DFT results

DFT-PBEsol predicts that rhombohedral Ba2Pt [R-3m, no. 166] has a logarithmically averaged phonon energy ħω_log of 6.4 meV and an electron–phonon coupling constant times mean square phonon energy of 9 meV².
anisotropic Eliashberg theory in PBEsol predicts that tetragonal SrRu2B2 [I4/mmm, no. 139] has a Tc obtained by solving the anisotropic Eliashberg equations of 0.2 K.
DFT (LDA) gives monoclinic ThC4 [C2/m, no. 12] (compare: mixture) a calculated LDA band gap of 0.00 eV.
DFT-r2SCAN gives alpha-LiMgN [F-43m, no. 216] a formation energy from the elements of -0.8 eV atom⁻¹.
r2SCAN+rVV10 gives Na2Si2O5 [Cc] an atomic volume of 13 Å³ per atom. Experimentally, Na2Si2O5 (P21/c) has a volume of 13.09 Å³/atom (diffraction).
DFT-r2SCAN gives chalcopyrite MnGeP2 an electron density-of-states effective mass of 0.78 m_e, a m*e along the lightest axis of 0.61 m_e, a heaviest principal electron mass of 1.41 m_e, an interband spacing to the next-higher band at the electron band edge of 0.14 eV, a m*_DOS,h of 3.00 m_e and an effective hole mass mh* along the direction of smallest mass of 0.99 m_e.
DFT-r2SCAN predicts that cubic TlAlO2 [Fd-3m, no. 227] has a formation energy from the elements of -2.3 eV atom⁻¹.
DFT-r2SCAN predicts that cubic sodium tungsten bronze Na3W4O12 [Im-3, no. 204] has a volumetric mass density of 7.33 g/cm³, a decomposition energy (negative if stable) of -2 meV per atom, an E_coh of 5.97 eV atom⁻¹ and a Fermi-level density of states of 0.17 per eV per atom.
DFT-HSE06 predicts that hexagonal KBeP [P6_3/mmc, no. 194] (remark: without LO-TO splitting) has a maximum zone-center phonon frequency (no LO-TO splitting) of 616 1/cm.
DFT-r2SCAN gives orthorhombic Be2AlB4 [Immm, no. 71] a magnetic moment per atom of 0.0 μB per atom.
DFT-HSE06 gives monoclinic RbKCu2H4 [C2, no. 5] a calculated minimum direct band gap of 2.72 eV.
r2SCAN, Reuss's bound at 300 K gives cubic Tm6Zn23 [Fm-3m, no. 225] a Reuss bulk modulus KR at 300 K (r2SCAN) of 83.5 GPa.
derived from HSE06 and from r2SCAN's bands fitted to HSE06's (with spin-orbit coupling) predicts that ZnBe2S3 [Cmc21] has a calculated band gap with SOC of 4.72 eV.
DFT-r2SCAN gives Li3CdZn2Sb3 [Imm2] a magnetic moment per atom of 0.0 μB per atom.
time-dependent r2SCAN gives WOsSi [Pnma] a main EELS peak energy (TDDFT) of 25.2 eV.
r2SCAN+D4 gives trigonal SiPCl [P3m1, no. 156] a formation energy from the elements of -0.7 eV atom⁻¹.
DFT-r2SCAN gives tetragonal ThCuAsO [P4/nmm, no. 129] a volumetric mass density of 9.66 g/cm³, a decomposition energy (negative if stable) of -60 meV per atom, an E_coh of 5.99 eV atom⁻¹ and a Fermi-level density of states of 0.03 per eV per atom.
r2SCAN+rVV10 predicts that LuHBr2 [R3m] has a formation energy from the elements of -1.7 eV atom⁻¹.
PET-OMAD, Reuss's bound at 300 K (on a structure that the potential relaxed and DFT didn't) predicts that hexagonal Zr3S [P-6m2, no. 187] has a MLFF Reuss bound on the bulk modulus at T = 300 K of 97 GPa.
optB86b-vdW predicts that cubic SrHF [F-43m, no. 216] has a magnetic moment per atom of 0.0 μB per atom.
r2SCAN+rVV10 gives hexagonal Y3IrI3 [P6_3/mcm, no. 193] a volumetric mass density of 5.78 g/cm³, a decomposition energy (negative if stable) of 233 meV per atom, an E_coh of 4.65 eV atom⁻¹ and a Fermi-level density of states of 0.46 per eV per atom.
DFT-r2SCAN predicts that trigonal SrMgZn4P4 [P-3m1, no. 164] has a formation energy from the elements of -0.7 eV atom⁻¹.
DFT-r2SCAN gives hexagonal K2BeSnSb2 [P-6m2, no. 187] a formation energy from the elements of -0.4 eV atom⁻¹.
r2SCAN+rVV10 gives tetragonal LaTcN2 [P4/mmm, no. 123] an atomic volume of 14 Å³ per atom.